Computed values

| crystal | space group | system | theory | theoretical direct band gap [eV] | experimental value |
|---|---|---|---|---|---|
| ordered Si0.5Ge0.5 | C2/c | (010) surface, 11.8 Å layer with hydrogen surface passivation | HSE06@PBE | 1.556 | - |
| rhombohedral MoS2 | - | ultrathin sheet, 1-layer | r²SCAN+rVV10 | 1.903 | - |
| 4H-SiC | P63mc | (10-10) surface, 5.4 Å film, hydrogen-capped | AM05 | 3.108 | bulk SiC (3C, F-43m): smallest direct gap = 6.0 eV (298 K) |
| ScSbSe2Te | R3m | - | SCAN | 0.707 | - |
| B2AsSb | P3m1 | (11-20) surface, 3.6 Å film | HSEsol | 1.831 | - |
| Sc2TiSiO7 | Cm | (010) surface, thickness t = 4.3 Å | HSE | 5.044 | - |
| 2H-ScCuO2 | - | (11-20) surface, thickness t = 4.9 Å | GGA-PBE | 1.985 | bulk ScCuO2 (3-layer polytype, R-3m): optical gap = 3.88 eV (powder, UV-vis absorption spectra) |
| ε-InSe | P-6m2 | sheet, 3 layers | rSCAN | 1.161 | InSe (P-6m2): optical gap = 1.9 eV (film, 2 layers, 300 K, photoluminescence) |
| BN | P-6m2 | ultrathin sheet, N = 3 layers | r²SCAN | 5.220 | BN (hexagonal (layered), P63/mmc): smallest direct gap = 6.42 eV (film, 300 K, photocurrent excitation spectroscopy) |
| MgZn4SeTe4 | Imm2 | (100) surface, thickness t = 6.5 Å | GGA-PBEsol | 1.619 | - |
| Al2PAs | P3m1 | (11-20) surface, 9.8 Å film | HSE | 2.466 | - |
| Ge3STe2 | Cm | - | GGA-PBE | 0.482 | - |
| ordered In0.5Ga0.5Se | P-3m1 | ultrathin sheet, N = 2 layers | HSE06@PBE | 1.763 | - |
| SnF2 | P4_12_12 | (001) surface, thickness t = 19.3 Å | PBE0@PBE | 5.511 | - |
| PtSTe | P3m1 | ultrathin sheet, 1-layer | PBE+D3(BJ) | 1.291 | - |
| CsI | Fm-3m | (110) surface, 10.8 Å film | HSE06@PBE | 4.468 | bulk CsI (Pm-3m): band gap = 6.4 eV |
| AlN | - | - | HSE06@PBE | 5.388 | band gap = 6.2 eV (adamantine, 300 K) |
| orthorhombic MgGeN2 | Pna21 | (100) surface, 5.5 Å film | HSE03 | 2.496 | MgGeN2 (Pna21): band gap = 4.28 eV (film, optical transmittance) |
| LiAlF4 | P-43m | (110) surface, thickness t = 8.8 Å | HSE06@PBE | 8.980 | - |
| LaSi2NbO8 | I-4m2 | - | HSEsol | 3.993 | - |
| ordered Sn0.5Ge0.5O2 | P2_1/c | (001) surface, thickness t = 5.1 Å | HSE06@PBE | 2.572 | - |
| HfZr2Se6 | R-3 | ultrathin sheet, N = 4 layers | r²SCAN+D3(BJ) | 1.370 | - |
| BaHCl | P4/nmm | (100) surface, 6.6 Å film | HSE | 4.575 | - |
| In4Te2SeS | Pm | - | PBE0+D4 | 1.597 | - |